Computed values

According to r2SCAN, tetragonal Pd2CoIn in P4/mmm has a volume of 15.5 Å³/atom.

At the PET-OMat-S (machine-learned potential) level, hexagonal Cr4SiN3 in P6_3/mmc (remark: not the ground state) shows a shear modulus (Hill average) of 74.56 GPa, a Young's modulus (Hill average) of 201.2 GPa, an elastic constant C11 of 285.0 GPa, an elastic constant C12 of 156.9 GPa, an elastic constant C13 of 198.4 GPa and an elastic constant C33 of 364.8 GPa.

According to r2SCAN+D3(BJ), orthorhombic C4H6Se2 in Fdd2 has a density of 2.171 g/cm³, a mean distance to the nearest neighbour of 1.236 Å, a lattice constant a of 6.976 Å, a lattice constant b of 35.12 Å, a lattice constant c of 5.297 Å and a mean distance from the Se site to its first shell of neighbours of 1.470 Å.

At the PBEsol level, monoclinic Hg4Cd2SeTe5 in Cm shows an energy of formation of -0.23 eV/atom.

At the WC level, Pb3Si13 in R3m (at 4 GPa) shows a density of states within about 0.4 eV of the Fermi level of 0.161 states/eV per atom.

At the PET-OMat-S (machine-learned potential) level, tetragonal AgNaIn2Se4 in I-42m shows an elastic constant C44 of 13.28 GPa, a Poisson's ratio (Hill average) of 0.356, a longitudinal speed of sound in a polycrystal of 3.308 km/s, a transverse speed of sound in a polycrystal of 1.565 km/s and an elastic Debye temperature of 168.5 K.

At the EAM (force field) level, tetragonal Ti3Fe2Pd in P4/mmm shows an elastic constant C44 of 89.68 GPa, a Poisson's ratio (Hill average) of 0.370, a longitudinal speed of sound in a polycrystal of 5.301 km/s, a transverse speed of sound in a polycrystal of 2.407 km/s and an elastic Debye temperature of 328.1 K.

Measurements on unstrained CoPt (P4/mmm) find a = 2.691, c = 3.684 Å (diffraction). Measurements on unstrained CoPt (phase not stated) find a density of 15.7 g/cm³ (X-ray density). According to PBEsol, fct CoPt ((001) in-plane biaxial strain of +1.5%) has a lattice constant a of 2.696 Å, a lattice constant c of 3.603 Å, a density of 16.11 g/cm³, a mean distance to the nearest neighbour of 2.623 Å, a shortest distance from Pt to its first shell of neighbours of 2.623 Å and a longest distance from Pt to its first shell of neighbours of 2.696 Å.

At the PBE0@PBE level, an atomically thin sheet of Pt3S2Te2Se2 (in-plane strain: -1%, biaxial) shows a calculated smallest direct gap of 1.895 eV.

At the LDA level, a sheet of SnS2 (+3% biaxial strain in its plane) shows an energy relative to the unstrained cell of 19.56 meV/atom and a mean in-plane stress, positive in tension of 2.575 N/m.

At the optPBE-vdW level, triclinic C18H10F3NO6S4 in P-1 shows a hole mass (harmonic mean over directions) of 7.210 m_e.

According to rev-vdW-DF2, orthorhombic ordered CoCl0.5I2.5 in Amm2 (same cell size and shape as V2ClI5) has a calculated band gap of 0.56 eV.